Net moment: calculated and measured

EuRhAl4Si2 (P4/mmm). Calculations give 0 μB/atom with r2SCAN meta-GGA and 0.853 μB/atom with DFT (PBEsol). In the lab it is 0.875 μB (saturation moment per atom, tetragonal ordered KCu4S3-type, single crystal, 1.8 K, isothermal magnetization).

Ca3Co2O6 (R-3c). Calculations give 0.339 μB/atom with v2-sregTM, 0 μB/atom with r2SCAN meta-GGA, 0 μB/atom with PBE+U, 0.364 μB/atom with HSE06 hybrid DFT and 0.363 μB/atom with DFT (PBEsol). Measurements give 0.4364 μB (saturation moment per atom, Ca3Co2O6-type chain structure, magnetization) and 0.4182 μB (saturation moment per atom, single crystal, 10 K, SQUID magnetometry).

spinel Fe2VO4. Calculations give 1 μB/atom with r2SCAN meta-GGA. Measurements give 0.1043 μB (saturation moment per atom, cubic inverse spinel, powder, 77 K, magnetometry), 0.109 μB (saturation moment per atom, spinel, 4.2 K) and 0.103 μB (saturation moment per atom, spinel, 4.2 K).

Co2VGa (Fm-3m). Calculations give 0.5 μB/atom with HSE06+D3, 0.5 μB/atom with vdW-DF3-opt2, 0.484 μB/atom with DFT-LDA, 0.5 μB/atom with DFT (PBE) and 0.499 μB/atom with DFT (PBEsol). Experiment gives 0.487 μB (saturation moment per atom, L2_1), 0.48 μB (saturation moment per atom, L2_1 Heusler), 0.4825 μB (saturation moment per atom, L2_1 cubic full Heusler, 0 K, vibrating sample magnetometry) and 0.49 μB (saturation moment per atom).

GdCo4B (P6/mmm). Calculations give 0.423 μB/atom with r2SCAN meta-GGA and 0.541 μB/atom with PBE+U. Measurements give 0.567 μB (saturation moment per atom).

Fe5Si3 (P63/mcm). Calculations give 0 μB/atom with r2SCAN meta-GGA, 0.921 μB/atom with vdW-DF-C09, 0.947 μB/atom with DFT (PBE), 0.862 μB/atom with DFT-LDA and 0.891 μB/atom with DFT (PBEsol). Measurements give 0.606 μB (saturation moment per atom, D8_8 (Mn5Si3 type), 0 K).

CeScSi-type GdTiGe. Calculations give 2.917 μB/atom with DFT (PBE), 3.007 μB/atom with r2SCAN meta-GGA and 2.857 μB/atom with DFT (PBEsol). Experiment gives 2.333 μB (saturation moment per atom, polycrystal, 10 K, saturation magnetisation).

Th3P4-type U3Sb4. Calculations give 0.341 μB/atom with r2SCAN meta-GGA, 0.863 μB/atom with MS1, 0.854 μB/atom with DFT (PBEsol), 1.125 μB/atom with HSE06 hybrid DFT and 0.744 μB/atom with PBEsol+SOC. In the lab it is 0.669 μB (saturation moment per atom, Th3P4 type) and 0.686 μB (saturation moment per atom, Th3P4 type).

Heusler Ni2MnSb. Calculations give 0.99 μB/atom with DFT (PBE), 1.137 μB/atom with HSE06 hybrid DFT, 0.961 μB/atom with DFT-LDA, 1.078 μB/atom with r2SCAN+SOC and 1.079 μB/atom with r2SCAN meta-GGA. Experiment gives 0.88 μB (saturation moment per atom, L21, spontaneous magnetisation at 4.2 or 5 K).

SmCo3B2 (P6/mmm). Calculations give 0.798 μB/atom with DFT (PBEsol), 1.032 μB/atom with r2SCAN meta-GGA, 0.796 μB/atom with WC, 0.997 μB/atom with OFR2 and 0.801 μB/atom with PBEsol+SOC. Experiment gives 0.0297 μB (saturation moment per atom), 0.03 μB (saturation moment per atom, powder, 4.2 K, magnetization in fields to 5 T) and 0.02 μB (saturation moment per atom).

YbPtGe (Pnma). Calculations give 0 μB/atom with r2SCAN+rVV10 and 0 μB/atom with r2SCAN meta-GGA. In the lab it is 0.3667 μB (saturation moment per atom, single crystal, along c, magnetization at 2 K), 0.1833 μB (saturation moment per atom, single crystal, along b, magnetization at 2 K) and 0.5 μB (saturation moment per atom, single crystal, along a, magnetization at 2 K).

Rh2FeSn (I4/mmm). Calculations give 1.06 μB/atom with PBE0, 1.032 μB/atom with r2SCAN meta-GGA, 0.95 μB/atom with DFT (PBEsol), 0.98 μB/atom with DFT (PBE) and 1.09 μB/atom with r2SCAN0. Measurements give 0.925 μB (saturation moment per atom) and 0.76 μB (saturation moment per atom, tetragonally distorted Heusler, from low-field study).